Computed values

PBE+D3(BJ) predicts that AsBeK4P (space group R3m, No. 160) ([1-100]–[0001] shear strain: +1.12%) has a computed lowest direct band-gap energy E_dir of 0.774 eV.

DFT-PBE gives SnBi2Te4 (tin bismuth telluride) (space group I-4m2, No. 119) (+0.5% uniaxial deformation along [001]) a cell parameter a of 6.321 Å, a c-axis lattice parameter of 12.64 Å, a density ρ of 6.886 g/cm3, a nearest-neighbor distance averaged over all atoms of 3.153 Å, a min. Bi–1NN distance of 3.151 Å and a d_max from Bi to its first coordination shell of 3.161 Å. As measured, unstrained SnBi2Te4 (trigonal, R-3m) has a density of 7.49 g/cm³ (calculated from lattice parameters).

DFT-PBEsol gives ordered Ga0.5Al0.5Sb (space group P3m1, No. 156) a lowest zone-center optical phonon frequency (negative if imaginary) of 40.69 1/cm.

DFT-PBEsol predicts that TaNb2N3 (tantalum niobium nitride) (space group Amm2, No. 38) (+2% strain along [100], no Poisson relaxation) has a N(E) within ~0.4 eV of EF of 0.196 states/eV per atom.

DFT-PBEsol gives AsGa7P6 (space group Cm, No. 8) a directionally averaged hole effective mass (harmonic mean) of 0.192 mₑ, a VRH shear modulus G of 51.62 GPa, a polycrystalline Young's modulus (Hill) of 128.2 GPa, a Voigt-Reuss-Hill Poisson ratio ν_VRH of 0.241 and a theoretical Vickers hardness (Hv, empirical model) of 7.794 GPa.

DFT-PBE predicts that intermetallic PrNi2Pb2 (space group P4/nmm, No. 129) has an enthalpy of formation of -0.21 eV atom⁻¹.

DFT-PBE gives Al2O3 (space group Pnnm) a cell parameter a of 4.708 Å, a b-axis lattice constant of 9.707 Å, a c-axis lattice parameter of 3.024 Å, a density ρ of 2.450 g/cm3, a nearest-neighbor distance averaged over all atoms of 1.736 Å and a min. O–1NN distance of 1.686 Å. Experimentally, Al2O3 (α, R-3c) has a density of 3.95 g/cm³ (298 K).

MACE-MPA-0 (machine-learned potential) predicts that wurtzite Si0.5Ge0.5 (space group P63mc, No. 186) (-2.4% uniaxial deformation along [0001]) has an average volume per atom of 21.5 Å^3/atom.

DFT-PBE gives LiRu2Tl (space group I4/mmm) an average volume per atom of 15.8 Å^3/atom.

DFT-PBEsol predicts that BaAl2ZrO6 (barium aluminum zirconium oxide) (space group P4/mmm, No. 123) has a directionally averaged hole effective mass (harmonic mean) of 0.808 mₑ.

DFT-PBEsol gives ZrSi3C4 (space group P3m1) an electron band mass of 1.26 mₑ.

HSEsol gives a freestanding sheet of InSbSeTe2 (ε_biax = +0.5% in plane) a computed energy band gap of 1.09 eV.

PBE+D3(BJ) gives ordered Ge0.5Si0.5C (space group P-6m2, No. 187) (ε_biax = +0.75% in the (0001) plane) a static relative permittivity of 15.8.

MACE-MPA-0 (machine-learned potential) predicts that InGaZnO4 (space group Imma) (started as Imma (form 1)) has an enthalpy of formation of -1.77 eV atom⁻¹.

DFT (LDA) predicts that Sr2TiMoO6 (strontium titanium molybdenum oxide) (space group I4/m, No. 87) has a N(E) within ~0.2 eV of EF of 0.334 states/eV per atom.

DFT-PBE gives SrMnOS (space group R3m) (at 4 GPa) a net magnetic moment μ of 1.25 μB per atom.

MACE-MPA-0 (machine-learned potential) predicts that Co2NiCu (space group Pmm2) (-3.6% biaxial strain in the (001) plane) has an average volume per atom of 10.7 Å^3/atom.

DFT-PBEsol gives Ba2ZrTiO6 (barium zirconium titanium oxide) (space group Fm-3m, No. 225) an average volume per atom of 13.5 Å^3/atom.

hybrid DFT (HSE06) predicts that a freestanding sheet of Pt3S3SeTe2 (ε_biax = +1% in plane) (remark: doubtful) has a VBM depth below vacuum of 5.54 eV.

DFT-PBE gives a freestanding sheet of BrC2IY2 (uniaxial strain of -3% in the sheet plane, transverse to the shortest primitive vector) a cell parameter a of 3.852 Å, a b-axis lattice constant of 6.957 Å, a nearest-neighbor distance averaged over all atoms of 2.216 Å, a thickness d from the bottommost to the topmost atom of 6.919 Å, a min. Br–1NN distance of 2.896 Å and a d_max from Br to its first coordination shell of 3.044 Å.

DFT-PBEsol gives a freestanding sheet of Al4SSe2Te (remark: doubtful) a VBM depth below vacuum of 5.32 eV.

DFT-PBE predicts that CMoNTi (space group P3m1, No. 156) (+0.5% uniaxial deformation along [1-100]) has a N(E) within ~0.2 eV of EF of 0.371 states/eV per atom, a ΔE vs. the undeformed cell of 0.339 meV per atom and a uniaxial tensile stress (negative in compression) of 2.254 GPa.

optB88-vdW gives cubic calcium titanate (space group Pm-3m, No. 221) an average volume per atom of 11.6 Å^3/atom. Experiment gives CaTiO3 (Pnma) a volume of 11.18 Å³/atom (diffraction).

PET-OMat-S (machine-learned potential) predicts that CaFe2O4-type CaCo2O4 (-0.5% uniaxial deformation along [100]) has an average volume per atom of 9.6 Å^3/atom.